Calculated properties

## Na₂CdBr₄ (Cmmm)
mTASK results
calculated electronic band gap: 5.34 eV

## ordered CuSbSe₀.₇₅S₀.₂₅Te (Pm), -3% biaxial (001) strain at constant perpendicular cell length
HSE06+D3(BJ) results
calculated electronic band gap: 0.84 eV

## CoPSe (P2₁/c), (100) in-plane biaxial strain of -1.2%
DFT-PBEsol results
remark: doubtful: the gap is so narrow that the bands may be crossed or inverted
calculated electronic band gap: 0.05 eV

## MgIrLi₂ (I4/mmm)
hybrid DFT (HSE06) results
calculated electronic band gap: 0.00 eV

## NS₂ (P1̄), at p = 4.5 GPa
r²SCAN+D3(BJ) results
calculated electronic band gap: 1.04 eV

## Co₂Cu₄AgPt (Pmm2)
PBEsol+DMFT results
calculated electronic band gap: 0.00 eV

## AgZn2GaS4 (Aem2)
DFT-PBEsol results
calculated electronic band gap: 0.70 eV

## HoBi2O4I (P4/mmm)
DFT (r2SCAN) results
calculated electronic band gap: 1.78 eV

## Sr2SO (Pmma)
hybrid DFT (HSE06) results
calculated electronic band gap: 2.35 eV

## Ba5Al6 (P-6m2)
SCAN+rVV10 results
calculated electronic band gap: 0.00 eV

## Magnéli phase Ti₉O₁₇, (010) in-plane biaxial strain of -1%
r²SCAN+D3(BJ)-ATM results
calculated electronic band gap: 0.00 eV

## Ni₅CuIn₉ (P31m)
hybrid DFT (HSE06) results
calculated electronic band gap: 0.00 eV

## Ba₂ScBiN₆ (P4/mmm)
HISS results
calculated electronic band gap: 0.00 eV

## K4Li2AlGaP4 (I222), at 6 GPa
PBE0 results
calculated electronic band gap: 3.44 eV

## K2Au4AsP (C2), C2 order
hybrid DFT (HSE06) results
calculated electronic band gap: 1.02 eV

## GeSiO4 (P-421m), +1.6% biaxial strain in the (100) plane
GW (G0W0 from PBE) results
calculated electronic band gap: 5.12 eV

## CaCuO2 (Cmmm), at 8 GPa
DFT-PBEsol results
calculated electronic band gap: 0.00 eV
measured: CaCuO2 (P4/mmm) at ambient pressure: band gap 1.5 eV

## InSiTe₃ (P3̄1m), (0001) in-plane biaxial strain of +0.5%
HSE06+D3 results
calculated electronic band gap: 1.04 eV

## BaYNaTe₃ (Cmcm)
DFT-PBEsol results
calculated electronic band gap: 0.86 eV

## pyrochlore La₂Sn₂O₇, +3% [110] uniaxial strain
GW (G0W0 from r²SCAN) results
calculated electronic band gap: 4.42 eV
measured: unstrained La2Sn2O7 (cubic, Fd-3m): optical gap 3.93 eV (hydrothermal powder, 13 nm crystallites, from absorption edge, UV-vis diffuse reflectance)

## Ga2PAs (Cm), +3% biaxial strain in the (010) plane
GW (G0W0 from r²SCAN) results
calculated electronic band gap: 1.54 eV
measured: unstrained Ga2PAs (alloy, F-43m): band gap 2.0 eV (300 K)

## Hf₄CrC₂N₃ (I4mm)
OFR2 results
remark: not the ground state; doubtful: the cell isn't fully relaxed
calculated electronic band gap: 0.00 eV

## PtRhNiAl₃ (P4mm), +2.4% [110] uniaxial strain
HISS+SOC results
calculated electronic band gap: 0.00 eV

## W₂S₃I₂Br₂ (P1)
hybrid DFT (HSE06) results
calculated electronic band gap: 0.00 eV

## LiFeI₄ (P2/m), FM spin arrangement
hybrid DFT (HSE06) results
calculated electronic band gap: 0.87 eV

## CoNi2PdGe4 (Pm)
DFT-PBEsol results
calculated electronic band gap: 0.00 eV

## Ta2IrCo3Ni2 (Cmmm)
PBEsol+DMFT results
calculated electronic band gap: 0.00 eV

## ordered Ga₀.₃₇₅Al₀.₆₂₅P₀.₁₂₅As₀.₈₇₅ (Pm), +0.8% [001] uniaxial strain
HSEsol results
calculated electronic band gap: 1.81 eV

## TiMoAs₂ (Pmc2₁)
r²SCAN+SOC results
calculated electronic band gap: 0.00 eV

## TiCo₂Sn (P4/mmm), (001) in-plane biaxial strain of +1%
hybrid DFT (HSE06) results
remark: doubtful
calculated electronic band gap: 0.00 eV

## EuCo₄P₃ (P4/mmm), in the EuCu₄P₃ lattice
PBEsol+SOC results
calculated electronic band gap: 0.00 eV

## Zn₂Al₂Te₅ (P3̄m1)
HSE06+D3(BJ) results
remark: doubtful
calculated electronic band gap: 0.25 eV